Simulation summary

According to PBE+U, monoclinic Ni$_{3}$NaO$_{2}$F$_{6}$ (P2$_{1}$/c) has a V/N of 11.7 A^3/atom.
In the lab, NaO (P-62m) shows a volume of 12.40 Å³/atom (diffraction). According to PBE, hexagonal sodium peroxide (NaO) (P6$_{3}$/mmc) has a V/N of 16.8 A^3/atom.
According to PBE, InAlO3 (I4/mcm) has a V/N of 10.2 A^3/atom.
When unstrained CaF2 (Fm-3m) is measured, the volume is 13.59 Å³/atom (diffraction). At the PET-OMat-S+D3(BJ) (machine-learned potential) level, CaF2 (Fm-3m) (-1% biaxial strain in the (001) plane) shows a V/N of 13.5 A^3/atom.
At the MACE-MPA-0 (machine-learned potential) level, Mg4MnO5 (I4/mmm) (-2% biaxial strain in the (001) plane) shows a V/N of 9.9 A^3/atom.
According to LDA, Hg4CBr4 (I4/mmm) has a V/N of 20.1 A^3/atom.
At the PBEsol level, monoclinic NbV$_{2}$TiO$_{8}$ (Pm) shows a V/N of 16.4 A^3/atom.
According to PBEsol, monoclinic GeSi$_{5}$ (C2/m) (-0.5% uniaxial strain parallel to [001]) has a V/N of 20.5 A^3/atom.
At the PBE level, β-Ge3N4 (P63/m) (+1% biaxial strain in the (0001) plane) shows a V/N of 12.9 A^3/atom.
According to LDA, tetragonal InBaP (I4$_{1}$md) has a V/N of 28.3 A^3/atom.
According to PBEsol, monoclinic ordered ScGa$_{0.5}$Al$_{0.5}$O$_{3}$ (Cm) (+1.5% uniaxial strain parallel to [100]) has a V/N of 11.0 A^3/atom.
Experimentally, NiO (Fm-3m) has a volume of 9.11 Å³/atom (diffraction). According to PBE, cubic nickel oxide (remark: not the ground state; doubtful) has a V/N of 9.3 A^3/atom.
At the PBEsol level, monoclinic NiCo$_{2}$Pd (P2$_{1}$/m) (biaxially strained by +1% in the (100) plane) shows a V/N of 11.7 A^3/atom.
At the PET-OMat-S (machine-learned potential) level, orthorhombic ordered Co$_{2}$Hf$_{0.5}$Zr$_{0.5}$Si$_{2}$ (Cmmm) (biaxially strained by +3% in the (001) plane) shows a V/N of 14.0 A^3/atom.
According to PBE, tetragonal Ti$_{2}$InKO$_{6}$ (I-42m) (under 4 GPa pressure) has a V/N of 11.4 A^3/atom.
At the PBEsol level, wurtzite gallium antimonide (under 3 GPa pressure) shows a V/N of 27.1 A^3/atom.